Computed values

r2SCAN+U+rVV10 gives Sr2CoO3Br in #11 a shear modulus μ of 32 GPa and a modulus of elasticity of 79 GPa.
In experiments on La2MoO6 (I-42m), the band gap is 3.65 eV (powder, absorption edge from reflection spectrum). HSE06 predicts that La2MoO6 in I-42m has a calculated band-gap energy of 5.01 eV.
r2SCAN+U+rVV10 predicts that CoSnNbO6 in #30 has a ρ of 6.10 g/cc and an E_hull (compound itself excluded from the hull) of 78 meV atom⁻¹.
spin-polarised G0W0@HSE06 predicts that Cd4NiO5 in #166 (start: HSE06) has a separation between the conduction band edge and the lowest unoccupied d level in G₀W₀ starting from HSE06 of 3.15 eV.
r2SCAN gives Tl2MoO6 in #2 a ΔH_f of -1.37 eV/atom.
r2SCAN+rVV10 predicts that SrCdAlF7 in #62 has a ρ of 4.52 g/cc, an E_hull (compound itself excluded from the hull) of 22 meV atom⁻¹ and a cohesive energy of the solid of 4.93 eV/atom.
HSEsol gives LiBa2Sr2AlMo2O12 in #141 a ΔH_f of -2.74 eV/atom.
r2SCAN+rVV10 gives MgW2CoP4 in Pnnm a maximum magnetic moment on an individual atom of 1.81 μB, a magnetization of 0.00 T, an abs(P(E_F)) of 0.00 % and an energy of the lowest non-ferromagnetic order relative to the ferromagnetic state of -107 meV per magnetic atom.
r2SCAN gives Ni2Pd5Cu4Au in #51 (remark: the magnetic order is undecided) a maximum magnetic moment on an individual atom of 0.91 μB, a magnetization of 0.00 T, an abs(P(E_F)) of 0.00 % and an energy of the lowest non-ferromagnetic order relative to the ferromagnetic state of -2 meV per magnetic atom.
r2SCAN predicts that BaNdCuO2(BO3) in #100 has a ΔH_f of -2.71 eV/atom.
r2SCAN gives SrCO3 in P63/mmc a net magnetization of 0.00 Bohr magnetons per atom.
r2SCAN+U gives La4Ni3O8 in I4/mmm a ΔH_f of -2.72 eV/atom.
HSE06 predicts that germanium nitride (Ge3N4) in #121 has a calculated minimum vertical gap between the valence and conduction bands of 3.46 eV.
r2SCAN+rVV10 gives Sc2MnAlBi in #63 a maximum magnetic moment on an individual atom of 3.35 μB, a magnetization of 0.00 T, an abs(P(E_F)) of 0.00 % and an energy of the lowest non-ferromagnetic order relative to the ferromagnetic state of -80 meV per magnetic atom.
r2SCAN predicts that W4Fe4Si3As in #215 has an atomic volume of 14.1 Å³/atom.
r2SCAN gives AlSbSiO6 in P42nm a ρ of 5.40 g/cc, an E_hull (compound itself excluded from the hull) of 65 meV atom⁻¹ and a cohesive energy of the solid of 5.58 eV/atom.